Calculated properties

Calculations on La2NiCuSb4 (P-4m2) with revPBE yield an average DOS within approximately ±0.2 eV of the Fermi level of 0.488 states/eV per atom. Calculations on AuGa2 (Fm-3m) with RPBE yield an average DOS within approximately ±0.2 eV of the Fermi level of 0.339 states/eV per atom and a mean carrier speed at the Fermi energy of 11.01 10⁵ m/s. With DFT-PBEsol, we obtain for intermetallic V2MoRu (Fm-3m) (at 6 GPa) an average DOS within approximately ±0.2 eV of the Fermi level of 0.516 states/eV per atom. With DFT-PBE, we obtain for intermetallic NiCu (P-6m2) (remark: doubtful) an average DOS within approximately ±0.2 eV of the Fermi level of 1.246 states/eV per atom. With DFT-PBEsol, we obtain for L12 Pd3Fe an average DOS within approximately ±0.2 eV of the Fermi level of 0.915 states/eV per atom, a spin polarisation near the Fermi level of -49.36 %, a G_H of 76.75 GPa, a Hill-averaged Young's modulus of 204.1 GPa, an elastic modulus C11 of 262.5 GPa and an elastic modulus C12 of 168.1 GPa. As measured, it has a C11 of 206 GPa (L12 ordered (Cu3Au type), 80 K). Calculations on Ge3Si2C (P3m1) (-1% biaxial strain in the (0001) plane) with AM05 yield an average DOS within approximately ±0.2 eV of the Fermi level of 0.105 states/eV per atom, a strain-induced change in total energy of 2.369 meV per atom and an average in-plane normal stress (+ tensile, − compressive) of -1.969 GPa. With DFT-PBE, we obtain for intermetallic Ag6InSn (P4/mmm) (+3% biaxial strain in the (001) plane, other dimensions held) (remark: doubtful) an average DOS within approximately ±0.2 eV of the Fermi level of 0.345 states/eV per atom and a strain-induced change in total energy of 15.15 meV per atom. Calculations on RuSi (P-6m2) with DFT (LDA) yield an average DOS within approximately ±0.2 eV of the Fermi level of 0.562 states/eV per atom and a mean carrier speed at the Fermi energy of 6.640 10⁵ m/s. Calculations on Cd3CS (Pmmm) with RPBE yield an average DOS within approximately ±0.2 eV of the Fermi level of 0.069 states/eV per atom. With RPBE, we obtain for Ta2Nb2C2TeS (Pmm2) (+1% uniaxial strain along [010]) an average DOS within approximately ±0.2 eV of the Fermi level of 0.431 states/eV per atom and a uniaxial normal stress (compression negative) of 2.835 GPa. Calculations on Mn2Fe4CdGe (R-3m) with DFT (LDA) (remark: doubtful) yield an average DOS within approximately ±0.2 eV of the Fermi level of 0.846 states/eV per atom, a spin polarisation near the Fermi level of 68.67 % and a highest spin moment of any atom of 2.550 μ_B. Calculations on antiperovskite Sc3InB (Pm-3m) (at 6 GPa) with DFT (LDA) yield an average DOS within approximately ±0.2 eV of the Fermi level of 1.127 states/eV per atom. Calculations on Co3Pd3In2Bi2 (Pmm2) with DFT-PBEsol yield an average DOS within approximately ±0.2 eV of the Fermi level of 0.766 states/eV per atom, a spin polarisation near the Fermi level of -27.62 % and a highest spin moment of any atom of 1.334 μ_B. With TPSS, we obtain for TaSiC2 (P63mc) (+4.5% uniaxial strain along [1-100], other dimensions held) an average DOS within approximately ±0.2 eV of the Fermi level of 0.353 states/eV per atom. Calculations on the barium copper oxide BaCu3O4 (Cmmm) with DFT (LDA) yield an average DOS within approximately ±0.2 eV of the Fermi level of 0.377 states/eV per atom. Calculations on intermetallic MoHg7 (Fm-3m) with revTPSS (remark: doubtful) yield an average DOS within approximately ±0.2 eV of the Fermi level of 0.266 states/eV per atom.